| Crystal | Space group | Case | Functional | Remark | Result | measured |
|---|---|---|---|---|---|---|
| Ni4GeSi3 | Pm, No. 6 | +1.5% shear strain between [100] and [001] | PET-OMat-S (machine-learned potential) | - | strain energy Es 1.064 meV per atom; τ_shear 1.795 GPa | - |
| Si5GeN8 | Cc, No. 9 | - | AM05 | - | conduction-band effective mass 0.53 m₀ | - |
| half-Heusler HfNiSi | - | - | GW (G0W0@PBE) | - | computed minimum direct band gap 1.850 eV | - |
| WVN2 | Imm2 | - | r²SCAN | doubtful: it includes the strain energy of another functional's geometry | enthalpy of formation -0.9 eV/atom | - |
| NiAs-type TiS | - | - | GGA-PBE | - | mean atomic volume 15 Å^3/atom | volume 15.18 Å³/atom (diffraction) |
| LaAu | Cmcm, No. 63 | at 1 GPa | GGA-PBEsol | - | density of states N(E) averaged over approximately EF ± 0.2 eV 0.715 states/eV per atom; Fermi velocity averaged over the Fermi surface 4.449 10⁵ m/s | - |
| NbWMo2Se8 | Pmm2, No. 25 | - | PBE+D3(BJ) | - | lattice constant a 3.314 Å; lattice parameter b 12.58 Å; lattice parameter c 5.744 Å; calculated density 7.630 g cm⁻³; average nearest-neighbor distance 2.537 Å; shortest W–neighbor distance in the first coordination shell 2.533 Å | - |
| Hf3NbN4 | C2/m | - | GGA-PBE | - | computed VBM–CBM gap 0.0 eV | - |
| W2S3Se | P-3m1 | - | MACE-MPA-0+D3(BJ) (machine-learned potential) | - | energy relative to the ordered P3m1 structure 0.344 meV per atom | - |
| Lu2FeGa8 | P4/mmm, No. 123 | - | BLYP | - | density of states N(E) averaged over approximately EF ± 0.4 eV 0.468 states/eV per atom | - |
| 4H-ZnS | P63mc, No. 186 | started as P63mc | GGA-PBEsol | - | mean electronic dielectric constant ε∞ 6.056; n∞ (orientational average) 2.461; Δn (ne − no) 0.010 | ZnS (phase not stated): electronic permittivity 5.105, refractive index 2.356 (Ag-activated); ZnS (wurtzite, P63mc): size of the birefringence 0.004 (single crystal, at 1400 nm) |
| HfZrN | Cmmm, No. 65 | - | MACE-MPA-0 (machine-learned potential) | - | enthalpy of formation -1.3 eV/atom | - |
| Ge3Si | C2/m, No. 12 | +1% uniaxial strain along [001] | GFN1-xTB (tight binding) | - | lowest optical phonon frequency at Γ (imaginary shown as negative) 54.27 cm⁻¹ | - |
| Li2HfWSe6 | R3 | - | mBJ | doubtful | conduction-band effective mass 1.04 m₀ | - |
| Ni2PdSn | Fm-3m | - | rSCAN | - | density of states N(E) averaged over approximately EF ± 0.2 eV 0.561 states/eV per atom; Fermi velocity averaged over the Fermi surface 6.026 10⁵ m/s | - |
| TiVO4 | I-4m2, No. 119 | on the lattice of TiNbO4 | PW91 | - | density of states N(E) averaged over approximately EF ± 0.2 eV 0.601 states/eV per atom; spin polarization near EF 99.89 %; largest local magnetic moment (spin contribution) 1.028 Bohr magnetons | - |
| LiLaHfTiO6 | F-43m | - | GGA-PBEsol | - | enthalpy of formation -3.2 eV/atom | - |
| Sc6Ni7Zn8Al8 | Fm-3m, No. 225 | - | GGA-PBE | - | mean atomic volume 15 Å^3/atom | - |
| SrPbTi2O6 | P4/mmm, No. 123 | -2.4% biaxial strain in the (001) plane | GGA-PBE | - | lattice constant a 3.855 Å; lattice parameter c 8.061 Å; calculated density 6.742 g cm⁻³; average nearest-neighbor distance 2.105 Å; shortest Ti–neighbor distance in the first coordination shell 1.928 Å; distance from Ti to its farthest first-shell neighbor 2.038 Å | - |
| SrCaTi2O6 | I-42m | -1% uniaxial strain along [110] | CHGNet 0.3.0 (machine-learned potential) | - | strain energy Es 0.224 meV per atom; tension-positive uniaxial stress -1.624 GPa | - |
| In2GeSiO7 | Cm, No. 8 | - | r²SCAN | - | computed VBM–CBM gap 2.9 eV | - |
| In3GaO6 | R3, No. 146 | -1.6% biaxial strain in the (10-10) plane | GGA-PBEsol | - | computed minimum direct band gap 1.497 eV | - |
| CsRbBr2 | R-3m, No. 166 | - | GGA-PBE | - | elastic stiffness c33 16.12 GPa; elastic stiffness c44 8.24 GPa; Poisson's ratio from the Hill-averaged bulk and shear moduli 0.280; vL (polycrystal) 2.354 km s⁻¹; vt (polycrystal) 1.301 km s⁻¹; Debye temperature from elastic constants 119.8 K | - |
| Zn2SSe | P-4m2, No. 115 | -2.4% biaxial strain in the (001) plane, other dimensions held | GGA-PBEsol | without LO-TO splitting | highest optical phonon frequency at Γ 310 cm⁻¹ | - |